DFT results

| Compound | Symmetry | System | Method | Remark | Result | measured |
|---|---|---|---|---|---|---|
| Al₃NiPt₂ | R3m | neutral Al self-interstitial (Alᵢ), 24-atom supercell, referenced to the pure elements | HSE06 | doubtful: it includes the strain energy of another functional's geometry | E_f -3.09 eV | - |
| KAg3Te2 | C2/m | (110) surface, 4.3 Å film | PBEsol+D3(BJ) | - | IP 4.42 eV | - |
| YV6Sn6 | P6/mmm | Ga substituting for Sn (6-fold site), 1 in 18 | vdW-DF2 | doubtful: it includes the strain energy of another functional's geometry | substitution energy E_sub -0.39 eV | - |
| rocksaline MoMgN₂ | - | Sn on the Mg site (Sn_Mg), 1 of 8 replaced | PET-OMAD-S+D3(BJ) (machine-learned potential) | - | substitution energy E_sub 4.38 eV | - |
| Hf3Mn2Ag | P4/mmm | - | PBEsol | - | a-axis length 3.115 Å; c 10.19 Å; D_calc 12.65 g/cm3; average nearest-neighbor distance ⟨dNN⟩ 2.711 Å; minimum interatomic distance 2.635 Å | - |
| CdCaCs₂I₆ | - | thin (101̄0)-oriented layer, about 7 Å thick, with bromine in place of the outermost iodine | HSE06 | - | theoretical band gap Eg 3.87 eV | - |
| CuP2BiSe6 | R-3 | sheet, 1 layer | HSEsol | - | theoretical minimum direct energy gap 2.517 eV | bulk CuP2BiSe6 (P-31c): band gap 1.2 eV (powder, 295 K, diffuse reflectance) |
| SnS | P2₁/m | neutral O interstitial defect (Oᵢ), cell size N_atoms = 32 | r²SCAN+rVV10 | - | theoretical largest energy gap near the Fermi level 0.779 eV; theoretical electronic gap between occupied and empty levels 0.779 eV | undoped SnS (orthorhombic, Pnma): band gap 1.08 eV (single crystal, 300 K, indirect, optical absorption) |